Computed values

| crystal | symmetry | functional | result | lab value |
|---|---|---|---|---|
| hexagonal Bi1 Pd1 U1 | P6₃mc | r²SCAN | volume 24.9 Å³/atom | - |
| orthorhombic H1 Na1 Se1 | Ama2 | HSE06 | calculated least direct gap 3.75 eV | - |
| orthorhombic B1 O4 Sc1 Sr1 | Pnma | DD-r2SCANH with spin-orbit coupling | excess of the least direct gap over the band gap by DD-r2SCANH 0.00 eV | - |
| orthorhombic B1 Lu1 O3 | P2₁2₁2₁ | GGA-PBE | density 7.67 g/cm³; energy above competing phases 98 meV/atom; cohesive energy 6.92 eV/atom | B1 Lu1 O3 (phase not stated): density 6.9 g/cm³ |
| tetragonal Mn1 Sb2 Yb1 | P4/nmm | r²SCAN | net moment 0.00 μB/atom | - |
| D023 MgAg3 | I4/mmm | r²SCAN | density 8.29 g/cm³; energy above competing phases -11 meV/atom; cohesive energy 2.71 eV/atom; states at Fermi level 0.24 per eV per atom | - |
| delafossite AgCrO2 | R-3m | DFT (HSE06) | band gap of the HSE06 run from which G0W0 starts 3.14 eV | - |
| rhombohedral O4 Pa1 Y1 | R3̄m | r²SCAN | density 8.18 g/cm³; cohesive energy 7.66 eV/atom | - |
| rhombohedral Ba1 Fe2 Na1 O6 | R3̄m | r2SCAN+U | energy of formation -1.72 eV/atom | - |
| CuBe3 | P-4m2 | GGA-PBE | net moment 0.00 μB/atom | - |
| orthorhombic Bi3 I2 Li1 O4 | Cmcm | r2SCAN+rVV10 | volume 20.6 Å³/atom | - |
| GaTiTe | I4/mmm | r²SCAN | net moment 0.00 μB/atom | - |
| RbCuMn3S4 | P2/m | r²SCAN | volume 25.0 Å³/atom | - |
| rhombohedral Al1 As1 Hg3 Te3 | R3m | r2SCAN+rVV10 | volume 31.5 Å³/atom | - |
| CaPt3B | P4mm | GGA-PBE | bulk modulus 157 GPa | - |
| cubic Li7 N4 V1 | P4̄3m | r²SCAN | net moment 0.00 μB/atom | - |
| trigonal Ce1 Cl6 Li2 | P3̄1m | HSE06 | calculated least direct gap 3.22 eV | - |
| monoclinic Ba(OH)₂·3H₂O | Pm | r2SCAN+rVV10 | volume 8.3 Å³/atom | BaH8O5 (Pnma): volume 9.28 Å³/atom (diffraction) |
| Ca2N | P63/mmc | r2SCAN+rVV10 | net moment 0.00 μB/atom | - |
| CrO | P42/mmc | PBE+U | density 4.59 g/cm³ | - |
| NiTa2Se7 | C2/m | r2SCAN+rVV10 | density 7.48 g/cm³; energy above competing phases 10 meV/atom; cohesive energy 4.75 eV/atom; states at Fermi level 0.12 per eV per atom | - |
| tetragonal F6 Fe1 Mn1 | I4/mmm | r2SCAN+U | largest atomic moment 4.03 μB; magnetisation 0.00 T; lead of parallel spins over the best other order -52 meV per magnetic atom | - |
| orthorhombic Ba1 Fe2 O4 | Fmmm | r²SCAN | calculated band gap 2.07 eV | - |
| hexagonal Hf4 Mg1 S5 | P6₃/mmc | r²SCAN | bulk modulus 140 GPa | - |